Computed values

- orthorhombic LaFeO3 (No. 62): r2SCAN+rVV10 (remark: in its own antiferromagnetic order) magnetic moment per atom 0.00 μB per atom; vs expt.: saturation moment per atom = 0.0088 μB (orthorhombic perovskite, single crystal, in a saturating field, weak ferromagnetic moment of canted antiferromagnet)
- tetragonal TiRh (No. 123): r2SCANh Debye temperature 413 K; vs expt.: TiRh (phase not stated): Debye temperature = 383 K (calorimetric)
- ilmenite NiTiO3: BEEF-vdW (remark: in its own antiferromagnetic order) magnetic moment per atom 0.00 μB per atom; vs expt.: saturation moment per atom = 0.446 μB (in a saturating field, 1.5 K, pulsed-field magnetisation)
- hexagonal InGaO3 (No. 194): vdW-DF-cx lattice parameter a 3.333 angstrom, unit-cell edge length c 12.096 angstrom; vs expt.: a = 3.31, c = 12.039 Å (database record of J. Inorg. Nucl. Chem. 30)